## NiInCr₄S₈ (F-43m, no. 216), at 300 K
r2SCAN results
lattice component of thermal conductivity (κl): 11 W/mK
isotope-pure lattice thermal conductivity (LTC): 11 W/mK
κL at 100 nm grain size: 5.5 W/mK
lattice thermal diffusivity αL: 5.4 mm²/s
constant-volume volumetric heat capacity ρc_v: 2.02 MJ/(m³ K)
specific-heat-weighted anharmonic phonon linewidth in percent of frequency: 0.72

## FeScTeO₆ (P4₂nm, no. 102), at 600 K
r2SCAN+U results
κL along a: 6.7 W/mK
b-axis lattice thermal conductivity: 6.7 W/mK
κL,c: 7.1 W/mK

## LiCa₂SiN₃ (P2₁/c, no. 14), at 600 K
r2SCAN results
κL along a: 1.8 W/mK
b-axis lattice thermal conductivity: 2.0 W/mK
κL,c: 2.6 W/mK

## Ca₅Ta₄O₁₅ (P-3c1, no. 165), at 600 K
r2SCAN results
κL along a: 2.2 W/mK
b-axis lattice thermal conductivity: 2.2 W/mK
κL,c: 1.9 W/mK

## SrMnTeO₆ (P312, no. 149), at 600 K
r2SCAN+U results
κL along a: 6.0 W/mK
b-axis lattice thermal conductivity: 6.0 W/mK
κL,c: 2.8 W/mK

## Cd3ZnS4 (P-43m), at 300 K
r2SCAN results
lattice component of thermal conductivity (κl): 11 W/mK
isotope-pure lattice thermal conductivity (LTC): 11 W/mK
κL at 100 nm grain size: 4.8 W/mK
lattice thermal diffusivity αL: 6.6 mm²/s
constant-volume volumetric heat capacity ρc_v: 1.61 MJ/(m³ K)
specific-heat-weighted anharmonic phonon linewidth in percent of frequency: 0.79

## Ba₂GaBiO (P2₁/m, no. 11), at 300 K
r2SCAN+rVV10 results
κL along a: 1.9 W/mK
b-axis lattice thermal conductivity: 2.8 W/mK
κL,c: 1.6 W/mK

## ThB₄O₈ (C2/c, no. 15), at 300 K
r2SCAN results
lattice component of thermal conductivity (κl): 11 W/mK
isotope-pure lattice thermal conductivity (LTC): 11 W/mK
κL at 100 nm grain size: 7.0 W/mK
lattice thermal diffusivity αL: 4.3 mm²/s
constant-volume volumetric heat capacity ρc_v: 2.50 MJ/(m³ K)
specific-heat-weighted anharmonic phonon linewidth in percent of frequency: 0.80

## Sr₂MnAs₂ (Ibam, no. 72), at 300 K
r2SCAN+rVV10 results
lattice component of thermal conductivity (κl): 2.8 W/mK
isotope-pure lattice thermal conductivity (LTC): 2.8 W/mK
κL at 100 nm grain size: 2.1 W/mK
lattice thermal diffusivity αL: 1.9 mm²/s
constant-volume volumetric heat capacity ρc_v: 1.48 MJ/(m³ K)
specific-heat-weighted anharmonic phonon linewidth in percent of frequency: 1.5

## BaP15 (P-1), at 600 K
r2SCAN+rVV10 results
remark: metallic, and in good metals electrons carry most of the heat; the lattice part leaves out scattering by electrons, so may be too high
lattice component of thermal conductivity (κl): 1.6 W/mK
isotope-pure lattice thermal conductivity (LTC): 1.6 W/mK
κL at 100 nm grain size: 1.3 W/mK
lattice thermal diffusivity αL: 0.89 mm²/s
constant-volume volumetric heat capacity ρc_v: 1.79 MJ/(m³ K)
specific-heat-weighted anharmonic phonon linewidth in percent of frequency: 3.6

## hexagonal GeSe, at 300 K
r2SCAN+rVV10 results
κL along a: 7.6 W/mK
b-axis lattice thermal conductivity: 7.6 W/mK
κL,c: 0.81 W/mK
measured: GeSe (P63mc): thermal conductivity 2.3 W/(m K) (single crystal, doped, in the basal plane, 295 K, less the electrons' part, optothermal Raman)

## BeCdGe₂As₄ (I-4, no. 82), at 300 K
r2SCAN results
κL along a: 15 W/mK
b-axis lattice thermal conductivity: 15 W/mK
κL,c: 12 W/mK

## Sr6TeSe5 (C2/m), at 600 K
r2SCAN+rVV10 results
κL along a: 3.6 W/mK
b-axis lattice thermal conductivity: 3.3 W/mK
κL,c: 3.6 W/mK

## GaSe₂ (P-1, no. 2), at 600 K
r2SCAN+rVV10 results
lattice component of thermal conductivity (κl): 1.8 W/mK
isotope-pure lattice thermal conductivity (LTC): 1.8 W/mK
κL at 100 nm grain size: 1.5 W/mK
lattice thermal diffusivity αL: 1.1 mm²/s
constant-volume volumetric heat capacity ρc_v: 1.59 MJ/(m³ K)
specific-heat-weighted anharmonic phonon linewidth in percent of frequency: 3.8

## FeAlTeO₆ (P-31c, no. 163), at 300 K
r2SCAN+U results
lattice component of thermal conductivity (κl): 12 W/mK
isotope-pure lattice thermal conductivity (LTC): 12 W/mK
κL at 100 nm grain size: 7.6 W/mK
lattice thermal diffusivity αL: 4.3 mm²/s
constant-volume volumetric heat capacity ρc_v: 2.82 MJ/(m³ K)
specific-heat-weighted anharmonic phonon linewidth in percent of frequency: 0.98

## double perovskite LiLa₂RuO₆, at 300 K
r2SCAN results
κL along a: 3.5 W/mK
b-axis lattice thermal conductivity: 2.4 W/mK
κL,c: 3.7 W/mK